Simulation summary

When Pb2Ge3HgTe6 (C2/m) is calculated with PET-OMAD-S (machine-learned potential) (remark: without LO-TO splitting), the highest-frequency Γ mode without LO–TO splitting is 140 cm-1. When Cu3Ta (Fm-3m) is calculated with r²SCAN+SOC, the volume is 13.0 Å³ per atom. When MnFePtNi (P4mm) (at 12 GPa) is calculated with rSCAN (remark: not the ground state; doubtful: the cell's symmetry or starting geometry may have kept it from a lower structure), the total magnetic moment per atom is 1.89 μB per atom. When MnBa2TeO6 (P4/mmm) is calculated with r2SCAN, the DOS within ~0.2 eV of EF is 0.098 states/eV per atom, the spin polarization near EF is 37.32 % and the largest atomic spin magnetic moment is 3.694 μ_B. Experiment gives MnBa2TeO6 (Fm-3m) an ordered moment of 4.34 μB (for Mn, 2.1 K, neutron powder diffraction). We ran PET-MAD-S 1.6+D3(BJ) (machine-learned potential) on C10H10I4N2Pt (C2/m) and found that its polycrystalline shear modulus in the Voigt-Reuss-Hill approximation is 6.36 GPa, its VRH Young's modulus is 17.05 GPa and its Voigt-Reuss-Hill Poisson ratio ν_VRH is 0.340. When RuTi2Si2 (P4/mbm) is calculated with PBEsol, the DOS within ~0.2 eV of EF is 0.650 states/eV per atom. We ran HSE06 on LiSc4Co2 (R-3m) (remark: doubtful: it relaxed to a cell whose proportions differ from the given one's by over 8%) and found that its minimum optical phonon frequency ω_min at the Γ point (imaginary modes negative) is 127.8 cm-1. We ran r2SCAN on Ca4As2HBr (R3m) (R3m configuration, 30% heteroatomic pairs) (remark: doubtful: the cell's symmetry or starting geometry may have kept it from a lower structure) and found that its energy relative to the R-3m ordering with 40% unlike pairs is 121.8 meV atom⁻¹. When TiZrHfSe6 (Cm) is calculated with r²SCAN+rVV10, the unit cell dimension a is 19.23 Å, the lattice parameter b is 3.704 Å, the c is 6.153 Å, the density ρ is 5.995 g/cm^3, the ⟨dNN⟩ is 2.614 Å and the β (conventional cell) is 90.06 deg. When HfAgScTe4 (Imma) is calculated with PET-MAD-S 1.6 (machine-learned potential), the bulk modulus B0 is 51 GPa. We ran OFR2 on Al5Co3Ti (Imm2) (remark: doubtful: it includes the strain energy of another functional's geometry) and found that its formation energy per atom is -0.27 eV per atom. When Sn2Se3 (R-3m) is calculated with PET-OMat-S (machine-learned potential) (remark: doubtful: it includes the strain energy of another functional's geometry), the formation energy per atom is -0.35 eV per atom. We ran PBEsol on δ-Ga3Ni5 and found that its volume is 11.4 Å³ per atom. In the lab, it shows a volume of 11.92 Å³/atom (diffraction). When ordered SnS1.5Se0.5 (P-1) is calculated with rev-vdW-DF2 (remark: doubtful: it relaxed to a cell whose proportions differ from the given one's by over 8%), the volume is 23.9 Å³ per atom. We ran HSE06 on Fe5Ge2 (Ibam) (+2% biaxial strain in the (001) plane, other dimensions held) and found that its DOS within ~0.4 eV of EF is 0.367 states/eV per atom, its spin polarization near EF is -31.73 % and its largest atomic spin magnetic moment is 2.975 μ_B. We ran r2SCAN on ordered Mg0.25Hg0.75S0.25Te0.75 (Pmm2) and found that its density ρ is 6.737 g/cm^3, its ⟨dNN⟩ is 2.692 Å, its unit cell dimension a is 4.495 Å, its lattice parameter b is 9.019 Å, its c is 6.329 Å and its average of the 4 shortest interatomic distances from the Mg site is 2.664 Å. When Ti4MgCaO10 (Amm2) (uniaxial strain ε = -1% along [001]) is calculated with HSE06, the calculated minimum direct energy gap is 4.706 eV and the hole effective mass (harmonic mean over directions) is 2.164 m0. When CuPt4Ni3 (P4/mmm) is calculated with MACE-MPA-0 (machine-learned potential) (remark: without LO-TO splitting), the highest-frequency Γ mode without LO–TO splitting is 227 cm-1. We ran r²SCAN+rVV10 on MoTaY2CSi2 (Cm) and found that its volume is 18.0 Å³ per atom. When MgPb2Hg2Te5 (Imm2) is calculated with PBEsol, the calculated minimum direct energy gap is 0.857 eV. When HfGeO4 (Cmmm) ((100) plane strained biaxially by -3.6%, remaining dimensions unchanged) is calculated with HSE06+BSE, the R at 589 nm is 12.15 % and the index of refraction at 589 nm is 2.070. When Ti4O5 (I4/m) (+2% biaxial strain in the (001) plane) is calculated with BLYP, the DOS within ~0.2 eV of EF is 0.530 states/eV per atom. We ran r²SCAN+rVV10 on FrAgSnCl2F4 (C2) and found that its volume is 24.7 Å³ per atom. When Bi2Se3 (P-3m1) is calculated with r²SCAN0, the calculated VBM–CBM gap is 1.58 eV. As measured, Bi2Se3 (tetradymite, R-3m) has a band gap of 0.27 eV (298 K). We ran r2SCAN on MoNiO4 (Cmcm) (up-down-up-down spin configuration) and found that its calculated VBM–CBM gap is 2.41 eV. When MoNiO4 (monoclinic alpha-MoNiO4, C2/m) is measured, the band gap is 2.35 eV (powder, UV-Vis absorption). When AgAl5 (Pmma) is calculated with PET-OMat-S (machine-learned potential) (remark: without LO-TO splitting), the highest-frequency Γ mode without LO–TO splitting is 325 cm-1. We ran LDA on R-Nb2O5 (C2/m) and found that its calculated minimum direct energy gap is 2.600 eV. Experimentally, Nb2O5 (orthorhombic, Pbam) has a band gap of 3.5 eV. When AlAgBa2 (R3m) is calculated with MACE-MPA-0 (machine-learned potential), the minimum optical phonon frequency ω_min at the Γ point (imaginary modes negative) is 56.90 cm-1. When TlAuSc2 (P4/mmm) is calculated with PET-MAD-S 1.6 (machine-learned potential), the volume is 21.3 Å³ per atom. We ran HSE06 on BeCdZnSe3 (Imm2) and found that its d_max from Be to its first coordination shell is 2.303 Å. We ran WC on ordered Pb2HgSe1.5Te1.5 (Cm) (P = 1.5 GPa) and found that its DOS within ~0.4 eV of EF is 0.186 states/eV per atom. We ran HSE06 on PbTe (P6_3/mmc) (uniaxial strain ε = +2% along [0001]) and found that its mean strain normal to the load axis is -0.740 %.